formula	space group	system	functional	remark	result	experiment
HfTaIr4Zn2	P4/mmm	-	MS-B86bl	-	electronic density of states near the Fermi level (within about 0.2 eV) 0.285 states/eV per atom	-
HfNbAsP	P6₃mc	in the unit cell of HfZrAsP	r²SCAN	-	electronic density of states near the Fermi level (within about 0.2 eV) 0.458 states/eV per atom	-
intermetallic WAl₂	Cmcm	-	GGA-PBEsol	-	electronic density of states near the Fermi level (within about 0.2 eV) 0.270 states/eV per atom; Drude plasma energy ħω_p averaged over directions 2.302 eV	-
hafnium vanadium gallium carbide (HfV₃Ga₂C₂)	P3m1	in the unit cell of HfV₃Al₂C₂	r²SCAN	-	electronic density of states near the Fermi level (within about 0.2 eV) 0.476 states/eV per atom	-
intermetallic Ba₂Hg₃Ga	Pmm2	in the unit cell of Ba₂Ag₃Ga	optB88-vdW	doubtful	electronic density of states near the Fermi level (within about 0.2 eV) 0.746 states/eV per atom	-
Hg₄SSe₂Te	C2/m	-	DFT-LDA	-	electronic density of states near the Fermi level (within about 0.2 eV) 0.436 states/eV per atom	-
intermetallic AgPtCu	P4/nmm	in the unit cell of CoPtCu	HSE	-	electronic density of states near the Fermi level (within about 0.2 eV) 0.247 states/eV per atom	-
indium gallium titanium nitride (In₂Ga₂TiN₅)	R3m	-	HSE	-	electronic density of states near the Fermi level (within about 0.2 eV) 0.067 states/eV per atom; spin polarization near the Fermi level 36.48 %; maximum local spin moment 0.475 μB	-
BaIn4Bi2	C2/m	-	HSE	-	electronic density of states near the Fermi level (within about 0.2 eV) 0.415 states/eV per atom	-
rhodium tin antimonide (Rh₆SnSb)	Fm-3m	-	GGA-PBEsol	-	electronic density of states near the Fermi level (within about 0.2 eV) 0.937 states/eV per atom; isotropic shear modulus μ (Hill approximation) 96.70 GPa; Young's modulus (Voigt–Reuss–Hill average) 254.9 GPa; elastic constant C11 315.1 GPa; elastic constant C12 192.9 GPa; elastic constant C44 131.5 GPa	-
barium strontium tin germanide (BaSrSnGe)	Amm2	-	r2SCAN+D3(BJ)-ATM+SOC	-	electronic density of states near the Fermi level (within about 0.2 eV) 0.302 states/eV per atom; average band velocity magnitude at EF 4.150 10⁵ m/s	-
A15 Fe	Pm-3n	+2.4% biaxial strain in the (001) plane, other dimensions held	PBEsol+SOC	-	electronic density of states near the Fermi level (within about 0.2 eV) 1.124 states/eV per atom; largest orbital moment magnitude on any atom 0.049 μB	-
Ti₃S₃Se₂Te	R3	P = 1 GPa	r2SCAN+D3(BJ)	-	electronic density of states near the Fermi level (within about 0.2 eV) 0.258 states/eV per atom	-
iron germanide (Fe₃Ge)	Pm-3m	(001) biaxial strain, ε = +0.8%	LAK	-	electronic density of states near the Fermi level (within about 0.2 eV) 0.342 states/eV per atom; average band velocity magnitude at EF 6.151 10⁵ m/s; spin polarization near the Fermi level -2.07 %; maximum local spin moment 2.814 μB	unstrained Fe3Ge (Pm-3m): ordered moment 2.2 μB (for Fe, by magnetisation measurements)
intermetallic Mg₂RuIn	P6₃/mmc	-	rSCAN	-	electronic density of states near the Fermi level (within about 0.2 eV) 0.519 states/eV per atom	-
Ti2WNbRu4	P4/mmm	-	HSEsol+SOC	-	electronic density of states near the Fermi level (within about 0.2 eV) 0.817 states/eV per atom	-
intermetallic Sc₂Au₃Zn	P-3m1	-	DFT-LDA	-	electronic density of states near the Fermi level (within about 0.2 eV) 0.561 states/eV per atom	-
1T-TaS₂	-	+2.4% biaxial strain in (0001), no Poisson relaxation	DFT-LDA	-	electronic density of states near the Fermi level (within about 0.2 eV) 0.559 states/eV per atom; average band velocity magnitude at EF 4.920 10⁵ m/s; E_strained − E_unstrained 14.11 meV/atom; average in-plane stress (σxx + σyy)/2 (tensile > 0) 4.910 GPa	-
intermetallic Au₄Cr	I4/m	-	PBEsol+SOC	not the ground state	electronic density of states near the Fermi level (within about 0.2 eV) 0.550 states/eV per atom; maximum local spin moment 3.461 μB; largest orbital moment magnitude on any atom 0.036 μB	ordered moment 3.2 μB (Au4X structure, for Cr, literature magnetic measurement)
Nb8Au	I4/mmm	-	r2SCAN+SOC	-	electronic density of states near the Fermi level (within about 0.2 eV) 0.836 states/eV per atom	-
zirconium hafnium aluminum carbide (ZrHfAlC)	P-3m1	-	DFT-LDA	-	electronic density of states near the Fermi level (within about 0.2 eV) 0.323 states/eV per atom	-
Ga₃PSb₂	P3m1	-	DFT-LDA	-	electronic density of states near the Fermi level (within about 0.2 eV) 0.047 states/eV per atom	-
intermetallic IrRhCuGa	F-43m	-	GGA-PBEsol	-	electronic density of states near the Fermi level (within about 0.2 eV) 0.991 states/eV per atom; average band velocity magnitude at EF 3.567 10⁵ m/s; isotropic shear modulus μ (Hill approximation) 90.64 GPa; Young's modulus (Voigt–Reuss–Hill average) 241.5 GPa; elastic constant C11 306.7 GPa; elastic constant C12 206.4 GPa	-
Ba2Ga3Sn	Pmm2	-	PBEsol+D3(BJ)	-	electronic density of states near the Fermi level (within about 0.2 eV) 0.544 states/eV per atom	-
SrZn2P4	I4/mmm	-	WC	-	electronic density of states near the Fermi level (within about 0.2 eV) 0.287 states/eV per atom	-
intermetallic ScHf₃Nb₂	P-62m	-	MS2	-	electronic density of states near the Fermi level (within about 0.2 eV) 1.214 states/eV per atom	-
intermetallic IrRh₂Ga₃	P4/mmm	-	rSCAN	-	electronic density of states near the Fermi level (within about 0.2 eV) 0.367 states/eV per atom	-
CaCu3B	P-6m2	-	vdW-DF-C09	-	electronic density of states near the Fermi level (within about 0.2 eV) 0.443 states/eV per atom	-
palladium nickel telluride (PdNiTe₄)	P2/m	shear strain of +2.25% between the [001] and [010] directions	rVV10	-	electronic density of states near the Fermi level (within about 0.2 eV) 0.525 states/eV per atom; E_strained − E_unstrained 1.452 meV/atom; shear stress 0.820 GPa	-
RuCuP	F-43m	on the lattice of RuPdP	SOGGA	-	electronic density of states near the Fermi level (within about 0.2 eV) 0.512 states/eV per atom; average band velocity magnitude at EF 5.957 10⁵ m/s	-
hafnium tantalum silicide (HfTaSi)	Ima2	in the unit cell of HfZrSi	GGA-PBEsol	-	electronic density of states near the Fermi level (within about 0.2 eV) 0.589 states/eV per atom	-
Ga₃AlN₃As	Pm	(001) biaxial strain, ε = -1.2%	vdW-DF-cx	-	electronic density of states near the Fermi level (within about 0.2 eV) 0.056 states/eV per atom	-